DFT results

formula; symmetry; case; method; calculated band gap [eV]; measured
(001) rock-salt KF surface; -; 10.6 Å thin film; HSE06 hybrid DFT; 6.72; bulk KF (rock-salt, Fm-3m): band gap = 11.0 eV (approximate)
GaAlO3; R3c; -; HSE06@PBE; 5.68; GaAlO3 (alloy, R-3c): band gap = 6.45 eV (film, XPS energy-loss onset)
CdZnMg4O6; C2/m; -; HSE06@PBE; 3.92; -
YCI; C2/m; sheet, 1 layer; r2SCAN meta-GGA; 0.00; bulk YCI (C2/m): band gap = 0 eV (a metal, no gap)
fergusonite YNbO4; C2/c; (110) surface, 9.5 Å film; DFT (PBE); 3.43; bulk YNbO4 (C2/c): band gap = 4.1 eV (powder, absorption edge and luminescence excitation)
CoCd3S4; Amm2; -; HSE06 hybrid DFT; 2.25; -
HfTi2V2N5; Immm; (001) surface, 22.4 Å film; DFT (PBE); 0.00; -
(010) Bi2Pb2Te5 surface; Cm; 6.3 Å thin film; HSE06@PBE; 1.42; -